At the PET-MAD-S 1.6 (machine-learned potential) level, ZrNbC2 [R-3m] (+1.5% uniaxial strain along [0001]) shows a total energy per atom referenced to zero strain of 3.012 meV per atom and a uniaxial stress σ (positive in tension) of 5.449 GPa.
According to optB88-vdW, tetragonal HgBa2Ca2Cu3O8 [P4/mmm] ([100] axis strained uniaxially by +0.8%) (remark: doubtful) has a density of states N(E) averaged over approximately E_F ± 0.4 eV of 0.142 states/eV per atom.
At the r2SCAN level, rhombohedral ErTaC2 [R-3m] shows an enthalpy of formation of -0.62 eV/atom.
According to PBE+D3, trigonal LuF3 [P-3m1] (-3.6% strain along the [0001] axis, no transverse cell relaxation) (remark: doubtful; without LO-TO splitting) has an ω_max(Γ) of 547 cm^-1. Measurements on unstrained LuF3 (Pnma) find a highest zone-centre phonon of 528 cm⁻¹ (295 K, polarized Raman).
According to PBEsol, orthorhombic ordered GaP0.25As0.75 [Amm2] has a lowest Γ-point phonon frequency excluding acoustic modes (imaginary reported as negative) of 59.27 cm^-1.
At the PBEsol level, D023 ZrAl3 [I4/mmm] (+1% biaxial strain in the (001) plane) shows an average volume per atom of 17.3 Å³/atom. Measurements on unstrained ZrAl3 (I4/mmm) find a volume of 17.28 Å³/atom (diffraction).
At the PBE+U level, Li2MnF6 [P-31c] (spins ferromagnetic) shows a maximum spin magnetic moment on a single atom of 2.958 μB.
According to PBEsol, rock salt BaSe [Fm-3m] has a length of lattice vector a of 6.579 Å, a density of 5.046 g/cm³, a mean nearest-neighbor separation of 3.289 Å, a min. Se–1NN distance of 3.289 Å and a maximum distance from Se to its first-shell neighbors of 3.289 Å. In experiments on it, a = 6.633 Å (cubic) and the density is 5.02 g/cm³ (B1).